First-principles data

## trigonal HgZnSeTe in P3m1, no. 156, lattice parameters set to CdZnSeTe values
PET-MAD-S 1.6 (machine-learned potential) results
lowest q = 0 optical phonon frequency ν_opt (minus sign if imaginary): 32.70 cm⁻¹

## rhombohedral Bi₂S₃ in R3̄m, no. 166
DFT (LDA) results
V/N: 24.7 Å³ per atom
experiment: Bi2S3 (Pnma): volume 24.91 Å³/atom (diffraction)

## K2NiF4-type Sr₂RuO₄, +2% strain applied along the [100] axis
DFT-PBE results
net magnetization: 0.06 μB/atom

## SnO, sheet, +4.8% uniaxial strain along a shortest lattice vector
HSEsol results
calculated VBM–CBM gap: 3.77 eV

## tetragonal BiVO₄ in P4/nbm, no. 125, +2% (001) biaxial strain, out-of-plane dimension fixed
WC results
calculated direct band gap: 1.557 eV

## rhombohedral ordered Cd₀.₅Zn₀.₅Te in R3m, no. 160, -3% (0001) biaxial strain
SevenNet-0+D3(BJ) (machine-learned potential) results
strain energy: 11.65 meV/atom
average in-plane stress (tensile positive): -2.019 GPa

## rhombohedral ordered CoGe₀.₂₅Si₀.₇₅ in R3, no. 146
AM05 results
V/N: 10.8 Å³ per atom

## SnGeO4 in F-43m
GW (G₀W₀@PBE) results
calculated VBM–CBM gap: 4.21 eV